At the r2SCAN level, half-Heusler ZrPtPb (temperature: 300) shows a r2SCAN Boltzmann-transport lattice thermal conductivity κ_l along the best-conducting direction at 300 K of 10.84 W/m-K, a directionally averaged lattice thermal conductivity κ_l at 300 K for a monoisotopic composition (Peierls–Boltzmann equation, r2SCAN) of 10.97 W/m-K, a four-phonon (4ph) share of scattering among the phonons responsible for heat transport at 300 K from the Peierls–Boltzmann equation in r2SCAN of 4.3 %, a phonon mean free path at 50% cumulative lattice thermal conductivity at 300 K (BTE, r2SCAN) of 95.3 nm, a lattice thermal conductivity along the a axis at 300 K from the Boltzmann transport equation with r2SCAN of 10.84 W/m-K and a component of the lattice thermal conductivity tensor along b at 300 K (DFT-r2SCAN, BTE) of 10.84 W/m-K. At the r2SCAN level, Cu2ZnSiSeS3 [Cm] shows a r2SCAN Boltzmann-transport lattice thermal conductivity κ_l along the best-conducting direction at 300 K of 7.33 W/m-K. According to r2SCAN, Ta2V4O9 [P-3c1] (temperature: 300) (remark: without scattering by spins) has a r2SCAN Boltzmann-transport lattice thermal conductivity κ_l along the best-conducting direction at 300 K of 13.45 W/m-K, a directionally averaged lattice thermal conductivity κ_l at 300 K for a monoisotopic composition (Peierls–Boltzmann equation, r2SCAN) of 12.34 W/m-K, a lattice thermal conductivity along the a axis at 300 K from the Boltzmann transport equation with r2SCAN of 11.71 W/m-K, a component of the lattice thermal conductivity tensor along b at 300 K (DFT-r2SCAN, BTE) of 11.71 W/m-K and a κ_ph ∥ c (300 K, BTE, r2SCAN) of 13.45 W/m-K. According to r2SCAN, CdSiP2 [I-42d] has a r2SCAN Boltzmann-transport lattice thermal conductivity κ_l along the best-conducting direction at 300 K of 13.09 W/m-K. According to r2SCAN, CuZn2AlTe4 [I-4] (temperature: 300) has a r2SCAN Boltzmann-transport lattice thermal conductivity κ_l along the best-conducting direction at 300 K of 11.92 W/m-K, a directionally averaged lattice thermal conductivity κ_l at 300 K for a monoisotopic composition (Peierls–Boltzmann equation, r2SCAN) of 11.89 W/m-K, a four-phonon (4ph) share of scattering among the phonons responsible for heat transport at 300 K from the Peierls–Boltzmann equation in r2SCAN of 15.3 %, a phonon mean free path at 50% cumulative lattice thermal conductivity at 300 K (BTE, r2SCAN) of 222.1 nm, a lattice thermal conductivity along the a axis at 300 K from the Boltzmann transport equation with r2SCAN of 11.92 W/m-K and a component of the lattice thermal conductivity tensor along b at 300 K (DFT-r2SCAN, BTE) of 11.92 W/m-K. At the r2SCAN level, GaGeCN [R3m] (temperature: 300) shows a r2SCAN Boltzmann-transport lattice thermal conductivity κ_l along the best-conducting direction at 300 K of 158.29 W/m-K, a directionally averaged lattice thermal conductivity κ_l at 300 K for a monoisotopic composition (Peierls–Boltzmann equation, r2SCAN) of 230.46 W/m-K, a four-phonon (4ph) share of scattering among the phonons responsible for heat transport at 300 K from the Peierls–Boltzmann equation in r2SCAN of 3.0 %, a phonon mean free path at 50% cumulative lattice thermal conductivity at 300 K (BTE, r2SCAN) of 255.5 nm, a lattice thermal conductivity along the a axis at 300 K from the Boltzmann transport equation with r2SCAN of 158.29 W/m-K and a component of the lattice thermal conductivity tensor along b at 300 K (DFT-r2SCAN, BTE) of 158.29 W/m-K. At the r2SCAN level, RbCa2Y3In2Te8 [C2/m] (temperature: 300) shows a r2SCAN Boltzmann-transport lattice thermal conductivity κ_l along the best-conducting direction at 300 K of 1.55 W/m-K, a directionally averaged lattice thermal conductivity κ_l at 300 K for a monoisotopic composition (Peierls–Boltzmann equation, r2SCAN) of 1.40 W/m-K, a four-phonon contribution to the total scattering rate of heat-carrying phonons at 300 K (r2SCAN) of 14 %, a phonon mean free path at 50% cumulative lattice thermal conductivity at 300 K (BTE, r2SCAN) of 15.2 nm, a lattice thermal conductivity along the a axis at 300 K from the Boltzmann transport equation with r2SCAN of 1.50 W/m-K and a component of the lattice thermal conductivity tensor along b at 300 K (DFT-r2SCAN, BTE) of 1.42 W/m-K. At the r2SCAN level, CuMgVO4(OH) [P212121] (temperature: 300) (remark: without scattering by spins) shows a r2SCAN Boltzmann-transport lattice thermal conductivity κ_l along the best-conducting direction at 300 K of 3.99 W/m-K, a directionally averaged lattice thermal conductivity κ_l at 300 K for a monoisotopic composition (Peierls–Boltzmann equation, r2SCAN) of 3.42 W/m-K, a lattice thermal conductivity along the a axis at 300 K from the Boltzmann transport equation with r2SCAN of 2.96 W/m-K, a component of the lattice thermal conductivity tensor along b at 300 K (DFT-r2SCAN, BTE) of 3.22 W/m-K and a κ_ph ∥ c (300 K, BTE, r2SCAN) of 3.99 W/m-K. According to r2SCAN, HfNiSi [F-43m] (temperature: 300) has a r2SCAN Boltzmann-transport lattice thermal conductivity κ_l along the best-conducting direction at 300 K of 29.96 W/m-K, a directionally averaged lattice thermal conductivity κ_l at 300 K for a monoisotopic composition (Peierls–Boltzmann equation, r2SCAN) of 30.42 W/m-K, a four-phonon (4ph) share of scattering among the phonons responsible for heat transport at 300 K from the Peierls–Boltzmann equation in r2SCAN of 3.5 %, a phonon mean free path at 50% cumulative lattice thermal conductivity at 300 K (BTE, r2SCAN) of 462.2 nm, a lattice thermal conductivity along the a axis at 300 K from the Boltzmann transport equation with r2SCAN of 29.96 W/m-K and a component of the lattice thermal conductivity tensor along b at 300 K (DFT-r2SCAN, BTE) of 29.96 W/m-K. At the r2SCAN level, AuScO2 [R-3m] (temperature: 300) shows a r2SCAN Boltzmann-transport lattice thermal conductivity κ_l along the best-conducting direction at 300 K of 21.83 W/m-K, a directionally averaged lattice thermal conductivity κ_l at 300 K for a monoisotopic composition (Peierls–Boltzmann equation, r2SCAN) of 17.56 W/m-K, a four-phonon (4ph) share of scattering among the phonons responsible for heat transport at 300 K from the Peierls–Boltzmann equation in r2SCAN of 14.0 %, a phonon mean free path at 50% cumulative lattice thermal conductivity at 300 K (BTE, r2SCAN) of 42.3 nm, a lattice thermal conductivity along the a axis at 300 K from the Boltzmann transport equation with r2SCAN of 15.41 W/m-K and a component of the lattice thermal conductivity tensor along b at 300 K (DFT-r2SCAN, BTE) of 15.41 W/m-K. At the r2SCAN level, Co4Sn6Te3S3 [R-3] (temperature: 300) shows a r2SCAN Boltzmann-transport lattice thermal conductivity κ_l along the best-conducting direction at 300 K of 1.31 W/m-K, a directionally averaged lattice thermal conductivity κ_l at 300 K for a monoisotopic composition (Peierls–Boltzmann equation, r2SCAN) of 1.32 W/m-K, a four-phonon (4ph) share of scattering among the phonons responsible for heat transport at 300 K from the Peierls–Boltzmann equation in r2SCAN of 18.0 %, a phonon mean free path at 50% cumulative lattice thermal conductivity at 300 K (BTE, r2SCAN) of 26.4 nm, a lattice thermal conductivity along the a axis at 300 K from the Boltzmann transport equation with r2SCAN of 1.29 W/m-K and a component of the lattice thermal conductivity tensor along b at 300 K (DFT-r2SCAN, BTE) of 1.29 W/m-K. According to r2SCAN, LN-type ZnSnO3 has a r2SCAN Boltzmann-transport lattice thermal conductivity κ_l along the best-conducting direction at 300 K of 8.80 W/m-K. According to r2SCAN, AlSbO4 [Cmmm] (temperature: 300, grain: 20) has a r2SCAN Boltzmann-transport lattice thermal conductivity κ_l along the best-conducting direction at 300 K of 58.38 W/m-K, a directionally averaged lattice thermal conductivity κ_l at 300 K for a monoisotopic composition (Peierls–Boltzmann equation, r2SCAN) of 44.38 W/m-K, a four-phonon (4ph) share of scattering among the phonons responsible for heat transport at 300 K from the Peierls–Boltzmann equation in r2SCAN of 2.6 %, a phonon mean free path at 50% cumulative lattice thermal conductivity at 300 K (BTE, r2SCAN) of 72.6 nm, a lattice thermal conductivity along the a axis at 300 K from the Boltzmann transport equation with r2SCAN of 27.70 W/m-K and a component of the lattice thermal conductivity tensor along b at 300 K (DFT-r2SCAN, BTE) of 45.63 W/m-K. According to r2SCAN, KBaSnNbO6 [F-43m] (temperature: 300) has a r2SCAN Boltzmann-transport lattice thermal conductivity κ_l along the best-conducting direction at 300 K of 9.04 W/m-K, a directionally averaged lattice thermal conductivity κ_l at 300 K for a monoisotopic composition (Peierls–Boltzmann equation, r2SCAN) of 9.15 W/m-K, a four-phonon (4ph) share of scattering among the phonons responsible for heat transport at 300 K from the Peierls–Boltzmann equation in r2SCAN of 8.0 %, a phonon mean free path at 50% cumulative lattice thermal conductivity at 300 K (BTE, r2SCAN) of 22.1 nm, a lattice thermal conductivity along the a axis at 300 K from the Boltzmann transport equation with r2SCAN of 9.04 W/m-K and a component of the lattice thermal conductivity tensor along b at 300 K (DFT-r2SCAN, BTE) of 9.04 W/m-K. At the r2SCAN+rVV10 level, PbSn2GeTe4 [Cm] shows a r2SCAN Boltzmann-transport lattice thermal conductivity κ_l along the best-conducting direction at 300 K of 1.26 W/m-K. According to r2SCAN, CsHgAlSe3 [P21/c] (temperature: 300) has a r2SCAN Boltzmann-transport lattice thermal conductivity κ_l along the best-conducting direction at 300 K of 0.31 W/m-K, a directionally averaged lattice thermal conductivity κ_l at 300 K for a monoisotopic composition (Peierls–Boltzmann equation, r2SCAN) of 0.20 W/m-K, a four-phonon (4ph) share of scattering among the phonons responsible for heat transport at 300 K from the Peierls–Boltzmann equation in r2SCAN of 24.0 %, a phonon mean free path at 50% cumulative lattice thermal conductivity at 300 K (BTE, r2SCAN) of 1.5 nm, a lattice thermal conductivity along the a axis at 300 K from the Boltzmann transport equation with r2SCAN of 0.31 W/m-K and a component of the lattice thermal conductivity tensor along b at 300 K (DFT-r2SCAN, BTE) of 0.14 W/m-K. According to r2SCAN, Cu2ZnSiSe3S [Cm] has a r2SCAN Boltzmann-transport lattice thermal conductivity κ_l along the best-conducting direction at 300 K of 5.40 W/m-K. At the r2SCAN level, BaMn2As2 [I4/mmm] (temperature: 300) (remark: without scattering by spins) shows a r2SCAN Boltzmann-transport lattice thermal conductivity κ_l along the best-conducting direction at 300 K of 4.83 W/m-K, a directionally averaged lattice thermal conductivity κ_l at 300 K for a monoisotopic composition (Peierls–Boltzmann equation, r2SCAN) of 4.10 W/m-K, a lattice thermal conductivity along the a axis at 300 K from the Boltzmann transport equation with r2SCAN of 4.83 W/m-K, a component of the lattice thermal conductivity tensor along b at 300 K (DFT-r2SCAN, BTE) of 4.83 W/m-K and a κ_ph ∥ c (300 K, BTE, r2SCAN) of 2.60 W/m-K. At the r2SCAN level, InSnTaO6 [P321] (temperature: 300) shows a r2SCAN Boltzmann-transport lattice thermal conductivity κ_l along the best-conducting direction at 300 K of 7.87 W/m-K, a directionally averaged lattice thermal conductivity κ_l at 300 K for a monoisotopic composition (Peierls–Boltzmann equation, r2SCAN) of 7.82 W/m-K, a four-phonon (4ph) share of scattering among the phonons responsible for heat transport at 300 K from the Peierls–Boltzmann equation in r2SCAN of 3.2 %, a phonon mean free path at 50% cumulative lattice thermal conductivity at 300 K (BTE, r2SCAN) of 96.3 nm, a lattice thermal conductivity along the a axis at 300 K from the Boltzmann transport equation with r2SCAN of 7.87 W/m-K and a component of the lattice thermal conductivity tensor along b at 300 K (DFT-r2SCAN, BTE) of 7.87 W/m-K. Experiment gives CdTe (F-43m) a thermal conductivity of 7.5 W/(m K) (300 K). According to r2SCAN+rVV10, zinc-blende CdTe [F-43m] (temperature: 300) has a r2SCAN Boltzmann-transport lattice thermal conductivity κ_l along the best-conducting direction at 300 K of 5.49 W/m-K, a directionally averaged lattice thermal conductivity κ_l at 300 K for a monoisotopic composition (Peierls–Boltzmann equation, r2SCAN) of 5.62 W/m-K, a Γ_4ph/Γ_total of heat-carrying phonons (r2SCAN+vdW, 300 K) of 36 %, a phonon mean free path at 50% cumulative lattice thermal conductivity at 300 K (BTE, r2SCAN) of 154.8 nm, a lattice thermal conductivity along the a axis at 300 K from the Boltzmann transport equation with r2SCAN of 5.49 W/m-K and a component of the lattice thermal conductivity tensor along b at 300 K (DFT-r2SCAN, BTE) of 5.49 W/m-K. According to r2SCAN+rVV10, Se5S [C2] (temperature: 300) has a r2SCAN Boltzmann-transport lattice thermal conductivity κ_l along the best-conducting direction at 300 K of 2.97 W/m-K, a directionally averaged lattice thermal conductivity κ_l at 300 K for a monoisotopic composition (Peierls–Boltzmann equation, r2SCAN) of 1.50 W/m-K, a four-phonon (4ph) share of scattering among the phonons responsible for heat transport at 300 K from the Peierls–Boltzmann equation in r2SCAN of 10.0 %, a phonon mean free path at 50% cumulative lattice thermal conductivity at 300 K (BTE, r2SCAN) of 10.2 nm, a lattice thermal conductivity along the a axis at 300 K from the Boltzmann transport equation with r2SCAN of 0.80 W/m-K and a component of the lattice thermal conductivity tensor along b at 300 K (DFT-r2SCAN, BTE) of 0.70 W/m-K. At the r2SCAN+rVV10 level, Au2SbAsTe2 [P21/c] (temperature: 300) shows a r2SCAN Boltzmann-transport lattice thermal conductivity κ_l along the best-conducting direction at 300 K of 3.35 W/m-K, a directionally averaged lattice thermal conductivity κ_l at 300 K for a monoisotopic composition (Peierls–Boltzmann equation, r2SCAN) of 2.43 W/m-K, a four-phonon (4ph) share of scattering among the phonons responsible for heat transport at 300 K from the Peierls–Boltzmann equation in r2SCAN of 9.1 %, a phonon mean free path at 50% cumulative lattice thermal conductivity at 300 K (BTE, r2SCAN) of 46.3 nm, a lattice thermal conductivity along the a axis at 300 K from the Boltzmann transport equation with r2SCAN of 2.62 W/m-K and a component of the lattice thermal conductivity tensor along b at 300 K (DFT-r2SCAN, BTE) of 1.42 W/m-K. At the r2SCAN+rVV10 level, Pr2O2S [P-3m1] (temperature: 300) shows a r2SCAN Boltzmann-transport lattice thermal conductivity κ_l along the best-conducting direction at 300 K of 17.73 W/m-K, a directionally averaged lattice thermal conductivity κ_l at 300 K for a monoisotopic composition (Peierls–Boltzmann equation, r2SCAN) of 15.94 W/m-K, a four-phonon (4ph) share of scattering among the phonons responsible for heat transport at 300 K from the Peierls–Boltzmann equation in r2SCAN of 4.0 %, a phonon mean free path at 50% cumulative lattice thermal conductivity at 300 K (BTE, r2SCAN) of 80.7 nm, a lattice thermal conductivity along the a axis at 300 K from the Boltzmann transport equation with r2SCAN of 17.73 W/m-K and a component of the lattice thermal conductivity tensor along b at 300 K (DFT-r2SCAN, BTE) of 17.73 W/m-K. At the r2SCAN+rVV10 level, Sn2TeSe [P21] (temperature: 300) shows a r2SCAN Boltzmann-transport lattice thermal conductivity κ_l along the best-conducting direction at 300 K of 1.49 W/m-K, a directionally averaged lattice thermal conductivity κ_l at 300 K for a monoisotopic composition (Peierls–Boltzmann equation, r2SCAN) of 1.04 W/m-K, a four-phonon (4ph) share of scattering among the phonons responsible for heat transport at 300 K from the Peierls–Boltzmann equation in r2SCAN of 13.5 %, a phonon mean free path at 50% cumulative lattice thermal conductivity at 300 K (BTE, r2SCAN) of 19.1 nm, a lattice thermal conductivity along the a axis at 300 K from the Boltzmann transport equation with r2SCAN of 1.29 W/m-K and a component of the lattice thermal conductivity tensor along b at 300 K (DFT-r2SCAN, BTE) of 0.65 W/m-K. According to r2SCAN+rVV10, Al6Sb4Te3 [R3] has a r2SCAN Boltzmann-transport lattice thermal conductivity κ_l along the best-conducting direction at 300 K of 9.77 W/m-K. At the r2SCAN+rVV10 level, CaAs2O6 [P-31m] (temperature: 300) shows a r2SCAN Boltzmann-transport lattice thermal conductivity κ_l along the best-conducting direction at 300 K of 23.18 W/m-K, a directionally averaged lattice thermal conductivity κ_l at 300 K for a monoisotopic composition (Peierls–Boltzmann equation, r2SCAN) of 18.56 W/m-K, a four-phonon (4ph) share of scattering among the phonons responsible for heat transport at 300 K from the Peierls–Boltzmann equation in r2SCAN of 2.9 %, a phonon mean free path at 50% cumulative lattice thermal conductivity at 300 K (BTE, r2SCAN) of 38.1 nm, a lattice thermal conductivity along the a axis at 300 K from the Boltzmann transport equation with r2SCAN of 23.18 W/m-K and a component of the lattice thermal conductivity tensor along b at 300 K (DFT-r2SCAN, BTE) of 23.18 W/m-K. At the r2SCAN level, MgAs2O6 [P-31m] (temperature: 300) shows a r2SCAN Boltzmann-transport lattice thermal conductivity κ_l along the best-conducting direction at 300 K of 24.79 W/m-K, a directionally averaged lattice thermal conductivity κ_l at 300 K for a monoisotopic composition (Peierls–Boltzmann equation, r2SCAN) of 19.82 W/m-K, a four-phonon (4ph) share of scattering among the phonons responsible for heat transport at 300 K from the Peierls–Boltzmann equation in r2SCAN of 4.0 %, a phonon mean free path at 50% cumulative lattice thermal conductivity at 300 K (BTE, r2SCAN) of 44.6 nm, a lattice thermal conductivity along the a axis at 300 K from the Boltzmann transport equation with r2SCAN of 24.79 W/m-K and a component of the lattice thermal conductivity tensor along b at 300 K (DFT-r2SCAN, BTE) of 24.79 W/m-K. At the r2SCAN+rVV10 level, W4Mo3Te6S8 [R3] shows a r2SCAN Boltzmann-transport lattice thermal conductivity κ_l along the best-conducting direction at 300 K of 23.57 W/m-K. In the lab, AlF3 (phase not stated) shows a thermal conductivity of 0.31 W/(m K) (cross-plane, 0.194-0.544 um film on sapphire). At the r2SCAN level, alpha-AlF3 [R-3c] (temperature: 300) shows a r2SCAN Boltzmann-transport lattice thermal conductivity κ_l along the best-conducting direction at 300 K of 25.59 W/m-K, a directionally averaged lattice thermal conductivity κ_l at 300 K for a monoisotopic composition (Peierls–Boltzmann equation, r2SCAN) of 20.69 W/m-K, a four-phonon (4ph) share of scattering among the phonons responsible for heat transport at 300 K from the Peierls–Boltzmann equation in r2SCAN of 7.0 %, a phonon mean free path at 50% cumulative lattice thermal conductivity at 300 K (BTE, r2SCAN) of 12.7 nm, a lattice thermal conductivity along the a axis at 300 K from the Boltzmann transport equation with r2SCAN of 18.24 W/m-K and a component of the lattice thermal conductivity tensor along b at 300 K (DFT-r2SCAN, BTE) of 18.24 W/m-K. At the r2SCAN+rVV10 level, PtAl2Te4 [I4/m] (temperature: 300) shows a r2SCAN Boltzmann-transport lattice thermal conductivity κ_l along the best-conducting direction at 300 K of 7.11 W/m-K, a directionally averaged lattice thermal conductivity κ_l at 300 K for a monoisotopic composition (Peierls–Boltzmann equation, r2SCAN) of 7.12 W/m-K, a four-phonon (4ph) share of scattering among the phonons responsible for heat transport at 300 K from the Peierls–Boltzmann equation in r2SCAN of 5.2 %, a phonon mean free path at 50% cumulative lattice thermal conductivity at 300 K (BTE, r2SCAN) of 78.7 nm, a lattice thermal conductivity along the a axis at 300 K from the Boltzmann transport equation with r2SCAN of 7.11 W/m-K and a component of the lattice thermal conductivity tensor along b at 300 K (DFT-r2SCAN, BTE) of 7.11 W/m-K. At the r2SCAN level, ZnBe2S3 [Imm2] (temperature: 300) shows a r2SCAN Boltzmann-transport lattice thermal conductivity κ_l along the best-conducting direction at 300 K of 34.50 W/m-K, a directionally averaged lattice thermal conductivity κ_l at 300 K for a monoisotopic composition (Peierls–Boltzmann equation, r2SCAN) of 30.58 W/m-K, a four-phonon (4ph) share of scattering among the phonons responsible for heat transport at 300 K from the Peierls–Boltzmann equation in r2SCAN of 5.3 %, a phonon mean free path at 50% cumulative lattice thermal conductivity at 300 K (BTE, r2SCAN) of 374.1 nm, a lattice thermal conductivity along the a axis at 300 K from the Boltzmann transport equation with r2SCAN of 26.91 W/m-K and a component of the lattice thermal conductivity tensor along b at 300 K (DFT-r2SCAN, BTE) of 34.50 W/m-K. At the r2SCAN+rVV10 level, Tl2Pb2ZrTe5 [P41] (temperature: 300) shows a r2SCAN Boltzmann-transport lattice thermal conductivity κ_l along the best-conducting direction at 300 K of 0.75 W/m-K, a directionally averaged lattice thermal conductivity κ_l at 300 K for a monoisotopic composition (Peierls–Boltzmann equation, r2SCAN) of 0.68 W/m-K, a four-phonon (4ph) share of scattering among the phonons responsible for heat transport at 300 K from the Peierls–Boltzmann equation in r2SCAN of 12.6 %, a phonon mean free path at 50% cumulative lattice thermal conductivity at 300 K (BTE, r2SCAN) of 22.0 nm, a lattice thermal conductivity along the a axis at 300 K from the Boltzmann transport equation with r2SCAN of 0.64 W/m-K and a component of the lattice thermal conductivity tensor along b at 300 K (DFT-r2SCAN, BTE) of 0.64 W/m-K.